Calculated properties

Task: estimate the GGA-PBEsol result for Pb5Se2Te3 in C2/m, no. 12 (+1% (001) biaxial strain).
Answer: electron effective mass 0.13 m₀

Q: What does MACE-MPA-0 (machine-learned potential) give for rutile CoF2?
A: The volume per atom is 12.4 Å³/atom.
Experiment gives it a volume of 11.68 Å³/atom (diffraction).

Task: estimate the MACE-MPA-0 (machine-learned potential) result for CaMnSi in P4/nmm, no. 129 (+1.5% [001] uniaxial strain, lateral dimensions fixed) (remark: doubtful: it relaxed to a cell whose proportions differ from the given one's by over 8%).
Answer: strain energy 0.579 meV per atom and tension-positive uniaxial stress 0.632 GPa

Task: estimate the GGA-PBE result for rock salt TiN (-3% (001) biaxial strain) (remark: without LO-TO splitting).
Answer: maximum zone-center phonon frequency (no LO-TO splitting) 602 cm^-1